Q: What does HSEsol give for InGaAl₂N₄ (indium gallium aluminum nitride) (P4̄m2)?
A: The calculated band gap is 2.8 eV.

Task: estimate the DFT-LDA result for MgZnTe₂ (magnesium zinc telluride) (R3m).
Answer: calculated band gap 1.3 eV

Q: What does DFT (PBEsol) give for SiWO₅ (I4mm) (at a pressure of 15 GPa)?
A: The lattice constant a is 4.872 Å, the lattice constant c is 8.004 Å, the density is 5.103 g/cm³, the mean distance to the nearest neighbour is 1.675 Å, the longest distance from Si to its first shell of neighbours is 1.674 Å and the change in volume is -8.455 %.

Q: What does PET-MAD-S 1.6 (machine-learned potential) give for Hg₆S₅Se (P3m1)?
A: The bulk modulus is 52 GPa.

Task: estimate the MACE-MPA-0 (machine-learned potential) result for α-CdSO4 (Pmn21).
Answer: volume 13 Å³ per atom
Experiment gives CdSO4 (Pmn21) a volume of 12.12 Å³/atom (diffraction).

Q: What does DFT (PBEsol) give for TiVO4 (I-4m2) (+1.2% biaxial strain in the (110) plane)?
A: The net moment is 0.2 μB per atom.

Task: estimate the MACE-MPA-0+D3(BJ) (machine-learned potential) result for MgCdTe₂ (magnesium cadmium telluride) (P3m1).
Answer: volume 34 Å³ per atom

Task: estimate the PET-OMAD-S+D3(BJ) (machine-learned potential) result for silicon(IV) oxide (P6₂22).
Answer: volume 14 Å³ per atom
Experimentally, it has a volume of 13.23 Å³/atom (diffraction).

Q: What does DFT (PBE) give for Cd₃ZnS₃Se (P3m1)?
A: The shear modulus (Hill average) is 18.79 GPa, the Young's modulus (Hill average) is 50.54 GPa, the elastic constant C11 is 79.60 GPa, the elastic constant C12 is 43.43 GPa and the elastic constant C13 is 36.83 GPa.

Task: estimate the HSE06@PBE result for KLaHfSnO₆ (F4̄3m) (remark: doubtful).
Answer: calculated smallest direct gap 6.955 eV

Task: estimate the rev-vdW-DF2 result for W₂SeTe₃ (P3m1) (-1.2% axial strain in the [112̄0] direction).
Answer: calculated smallest direct gap 0.888 eV

Task: estimate the GFN1-xTB (tight binding) result for Ti₂CN (Pmmn) (-0.8% axial strain in the [100] direction).
Answer: energy relative to the unstrained cell 0.579 meV/atom and uniaxial stress, positive in tension -2.608 GPa